Calculated properties

compound	space group	system	theory	remark	highest optical phonon frequency at Γ [1/cm]	experimental value
Cs2Cd2SSe2	No. 12	+2% biaxial strain in the (100) plane, other dimensions held	HSE06	without LO-TO splitting	318	-
Ni2AuCd	No. 123	-1% uniaxial strain along [100]	PBEsol	without LO-TO splitting	232	-
MgBe2N2	P-3m1	-	PET-OMAD-S (machine-learned potential)	without LO-TO splitting	803	-
Al2PAs	No. 156	-1.5% uniaxial strain along [0001]	PBEsol	without LO-TO splitting	423	-
SnGeSb2Te5	No. 160	-	rVV10	without LO-TO splitting	163	-
LaAuMgSb2	No. 156	-	r2SCAN	without LO-TO splitting	254	-
Sr2CuO3	No. 71	+1.2% biaxial strain in the (001) plane	PBEsol	without LO-TO splitting	499	-
AgHS	No. 39	-	r2SCAN+D3(BJ)	doubtful: it relaxed to a cell whose proportions differ from the given one's by over 8%; without LO-TO splitting	2427	-
La3Y2LuSb3Bi3	No. 8	-	PBEsol	without LO-TO splitting	159	-
In2TeSe	No. 187	-	HSE06+D3	without LO-TO splitting	216	-
Mo7Rh	No. 123	-	MACE-MPA-0 (machine-learned potential)	without LO-TO splitting	215	-
ReB2	No. 166	-	PBEsol	without LO-TO splitting	888	-
NbZn2	No. 139	-	r2SCAN	without LO-TO splitting	213	-
NiV2Te4	C2/m	-	PBEsol	without LO-TO splitting	287	-
orthorhombic LaTaO4	-	+1.5% biaxial strain in the (100) plane	PBEsol	without LO-TO splitting	808	unstrained LaTaO4 (P21/c): highest zone-centre phonon = 832 cm⁻¹ (polycrystal, 97.5% dense, infrared reflectivity fit)
Hf2Zr3TiN6	P-62m	-	SevenNet-l3i5 (machine-learned potential)	without LO-TO splitting	725	-
Fe2Pt3	No. 139	-	PBEsol	without LO-TO splitting	266	-
CuAu2Zn3	P4/mmm	-	HSE06	without LO-TO splitting	180	-
LiRuF6	R-3	-	PBEsol	without LO-TO splitting	654	-
MgZn4SeTe4	No. 44	-	PBEsol	without LO-TO splitting	302	-
PbMg5Se6	No. 12	-	PBEsol	without LO-TO splitting	288	-
InAl3PAs3	No. 25	-1% uniaxial strain along [010]	r2SCAN	without LO-TO splitting	424	-
B20 RuGe	P213	+2% uniaxial strain along [111]	PET-OMat-S (machine-learned potential)	without LO-TO splitting	287	-
Mg2Sc2Cu	No. 139	-1% uniaxial strain along [100]	r2SCAN	without LO-TO splitting	265	-